r2SCAN+SOC run on HfZrTa4Mo2C6 (Pm) (remark: doubtful: it includes the strain energy of another functional's geometry) finished: heat of formation = -0.60 eV/atom
DFT (PBEsol) run on ZrTiSn (P4/nmm), (001) surface plane, film 7.7 angstroms in thickness finished: surface energy = 1.40 J m-2
BLYP run on HfAu5 (C2/m), (100) surface, 17.6 Å film (remark: doubtful: it includes the strain energy of another functional's geometry) finished: surface energy = 0.33 J m-2
DFT (PBEsol) run on Cd2Ge2P3As (C2) finished: hole effective mass (harmonic mean over directions) = 0.104 m_0, isotropic shear modulus μ (Hill approximation) = 34.78 GPa, Young's modulus E in the Hill approximation = 89.53 GPa, highest Gamma-point phonon wavenumber of the calculated cell = 369.8 1/cm, Poisson's ratio from the Hill-averaged bulk and shear moduli = 0.287, longitudinal sound velocity vl (polycrystalline) = 4.881 km/s
RS-DDH run on MoBiF6 (R-3), neutral Mo-on-Bi antisite, 32-atom cell finished: calculated largest eigenvalue gap in the neighborhood of the Fermi level = 4.586 eV, calculated energy separation between the highest filled and lowest empty states = 4.586 eV, total magnetization of the cell = 15 μB, largest single-site spin moment (m_max) = 2.081 μB
HSE06 hybrid DFT run on InBi (indium bismuthide) (Pmmn), (010) surface plane, film 8.5 angstroms in thickness (remark: doubtful: it includes the strain energy of another functional's geometry) finished: surface energy = 0.43 J m-2
r2SCAN meta-GGA run on Fe4Pd4Ni5 (I4/m), (100) surface plane, film 4.7 angstroms in thickness finished: work function φ = 4.50 eV
r2SCAN meta-GGA run on Pd5In (R32), Ag substituting for Pd (next to 2 In and 10 Pd), 1 in 20 finished: a = 4.846 Å, cell parameter along the c axis = 13.92 Å, ⟨dNN⟩ (dopant site, 12-fold coordination) = 2.826 Å, relative change in volume per atom = 0.639 %
HISS run on In2GaAl3As6 (P3m1) finished: calculated largest eigenvalue gap in the neighborhood of the Fermi level = 1.670 eV, calculated energy separation between the highest filled and lowest empty states = 1.670 eV
AM05 run on beta′-molybdenum trioxide (P2_1/c), In-on-Mo substitution (In_Mo) (site 1 of 2), 1 of 8 replaced (remark: doubtful: it includes the strain energy of another functional's geometry) finished: substitutional energy = 7.79 eV
DFT (PBEsol) run on RbKZnGe (Amm2), Pb-on-K substitution (Pb_K), 1 of 8 replaced finished: calculated energy separation between the highest filled and lowest empty states = 0.000 eV
MACE-MPA-0 (machine-learned potential) run on LaCe3Pt16In4 (P-43m) finished: polycrystalline transverse sound velocity = 1.907 km/s, Debye temperature (elastic) = 239.1 K
HSE06 hybrid DFT run on ZrNb2Fe9 (R-3m) finished: largest single-site spin moment (m_max) = 2.775 μB
HSE06 hybrid DFT run on Mg5P8 (C2/m), Be-on-Mg substitution (Be_Mg) (site 3 of 3), 1 of 20 replaced finished: calculated largest eigenvalue gap in the neighborhood of the Fermi level = 1.160 eV, calculated energy separation between the highest filled and lowest empty states = 1.160 eV
BEEF-vdW run on In2Al4N5As (P3m1), neutral vacant In site (Va_In) (site 1 of 2), 48-atom host supercell, chemical potentials taken from the elemental phases (remark: doubtful: it includes the strain energy of another functional's geometry) finished: defect formation energy = 2.60 eV
HSE06 hybrid DFT run on PbZrO3 (lead zirconate) (R3c) finished: heat of formation = -2.60 eV/atom
SCAN+rVV10 run on Sb2Te3 (antimony telluride) (P-3m1) finished: atomic volume = 33.3 Å³/atom; vs experiment: Sb2Te3 (R-3m): volume = 31.97 Å³/atom (302 K, diffraction)
HSE06 hybrid DFT run on NbVO5 (P4/nmm), (100) surface plane, film 13.5 angstroms in thickness finished: calculated Eg = 3.36 eV
r2SCAN+D3(BJ) run on TaPdTe2 (P2_1/c), ultrathin sheet, 2-layer finished: work function φ = 4.47 eV
DFT (PBEsol) run on Sc3CuAl2, (101) thin film, approximately 12 Å thick, {310} in cubic notation, with magnesium replacing the outermost aluminum finished: work function φ = 3.14 eV
r2SCAN meta-GGA run on In3Ga2Al2As7 (P1), neutral In vacancy (site 1 of 3), 28-atom cell, from the pure elements (remark: doubtful) finished: defect formation energy = 3.80 eV
DFT (PBEsol) run on PtHg, (110) thin film, thickness of about 8 Å, with substitution of the outermost Hg by Cd finished: work function φ = 4.60 eV
HSE06 hybrid DFT run on Ca2Al2O5 (dicalcium aluminate) (Ima2), Au-on-Al substitution (Au_Al) (6-fold site), 1 of 8 replaced finished: calculated largest eigenvalue gap in the neighborhood of the Fermi level = 3.766 eV, calculated energy separation between the highest filled and lowest empty states = 3.766 eV
DFT (PBEsol) run on Pd5Ag4Zn (P4/mmm), neutral vacant Pd site (Va_Pd) (site 3 of 3), 40 atoms/cell finished: DOS within ~0.4 eV of EF = 0.491 states/eV per atom
HSE06 hybrid DFT run on SnSi5C6 (P-4m2), neutral H interstitial, 48-atom cell, from the pure elements (remark: doubtful: it includes the strain energy of another functional's geometry) finished: defect formation energy = 2.34 eV
r2SCAN meta-GGA run on Hf2ZrNbN4 (R-3m), (11-20) surface plane, film 4.7 angstroms in thickness finished: mean nearest-neighbour distance = 2.176 Å, film thickness measured between the outermost atomic centers = 3.099 Å, minimum atomic pair distance r_min = 2.130 Å
HSE06 hybrid DFT run on CuGa2AsTe2 (I-4m2), (100) surface plane, film 8.3 angstroms in thickness finished: ionization potential (IP) = 4.49 eV
r2SCAN meta-GGA run on BiInO3 (bismuth indate) (Pnma) finished: atomic volume = 13.8 Å³/atom; vs experiment: volume = 13.99 Å³/atom (diffraction)
r2SCAN meta-GGA run on Mn2PdN (C2/m), O-on-N substitution (O_N), 1 of 8 replaced finished: DOS within ~0.4 eV of EF = 0.382 states/eV per atom, spin polarization near EF = -1.61 %, total magnetization of the cell = 0.549 μB, largest single-site spin moment (m_max) = 3.819 μB
PET-OMat-S (machine-learned potential) run on Ti4RuNi3 (P4/mmm), Co-on-Ni substitution (Co_Ni) (site 2 of 3), 1 of 12 replaced finished: substitutional energy = -0.12 eV
r2SCAN+D3(BJ)-ATM run on Ca3Al2Si2 (C2/m), Zn-on-Al substitution (Zn_Al), 1 of 10 replaced finished: DOS within ~0.4 eV of EF = 0.271 states/eV per atom
r2SCAN meta-GGA run on TlHClBr (Cm), (010) surface plane, film 7.5 angstroms in thickness finished: calculated Eg = 3.75 eV